| Compound | Space group | System | Functional | Remark | Computed band gap [eV] | expt. |
|---|---|---|---|---|---|---|
| ordered SnSe0.75Te0.25 | - | sheet, +1.5% equibiaxial in-plane strain | HSE12s | - | 1.54 | - |
| TiSnSSe3 | Cm | (100) in-plane biaxial strain of +1% | HSE06+D3(BJ) | - | 0.00 | - |
| zinc selenide ZnSe | R3m | (0001) in-plane biaxial strain of +0.5% | r²SCAN | - | 1.88 | unstrained ZnSe (phase not stated): band gap = 2.7 eV (300 K, direct; zincblende and wurtzite not distinguished) |
| InGaPSb | P2221 | on the lattice of InAlPSb | HSE06 | - | 0.44 | - |
| Ag-Cu compound AgCu | P4/mmm | - | MN12-SX | - | 0.00 | - |
| Ti2Mn2Ir2GaSi | C222 | up-up-down spin configuration | HSE06 | - | 0.00 | - |
| 1T-NbTe2 | P-3m1 | - | TPSS | - | 0.00 | NbTe2 (C2/m): band gap = 0 eV (a metal, no gap) |
| C8H8N2O2 | C2/c | at 4.5 gigapascals | evGW0@PBEsol | - | 4.07 | - |
| Co-Au compound CoAu3 | I4/mmm | - | HSE06 | not the ground state | 0.00 | - |
| potassium tantalum niobium oxide K2TaNbO6 | Cm | uniaxial [001] strain of +2%, laterally clamped | GW (G0W0 from r²SCAN) | - | 3.57 | unstrained KTa0.5Nb0.5O3 (alloy): band gap = 3.6 eV |
| RuAgCo | Pmm2 | - | vdW-DF2 | - | 0.00 | - |
| SiO2 | P212121 | -1% biaxial strain in the (010) plane | r²SCAN | - | 6.37 | unstrained SiO2 (quartz, P3121): band gap = 9.0 eV (approximate) |
| L12 TiAl3 | Pm-3m | - | SCAN | - | 0.00 | TiAl3 (phase not stated): band gap = 0 eV (metallic, no gap) |
| copper chromium telluride CuCrTe2 | R-3m | - | r²SCAN | - | 0.00 | - |
| LiSnNO | Pmmn | - | TASK | - | 2.43 | - |
| tantalum niobium carbide Ta3NbC5 | Cm | - | PBEsol | - | 0.00 | - |
| indium zirconium chloride In2ZrCl6 | R-3 | in the unit cell of In2ZrBr6 | DSH | - | 4.72 | - |
| barium uranium zinc oxide Ba2UZnO6 | Fm-3m | (001) in-plane biaxial strain of +3% | HISS | - | 4.42 | - |
| Cs2GaH4F | P4/mmm | - | RS-DDH | - | 3.02 | - |
| yttrium cobalt telluride Y3CoTe | P21/m | [010]–[100] shear strain: +4.5% | HSE12s | - | 0.00 | - |
| ScAgTeSe | P2/m | - | HSE06 | - | 0.91 | - |
| gallium selenide Ga2Se3 | P61 | in the unit cell of Ga2S3 | HSE06 | - | 2.09 | unstrained Ga2Se3 (Cc): band gap = 2.28 eV (optical absorption edge) |
| Ga6PAs5 | Cm | - | HSE06@PBE | - | 1.45 | - |
| Sn2Pt3S5Se5 | P3m1 | - | HSE06+D3 | - | 0.83 | - |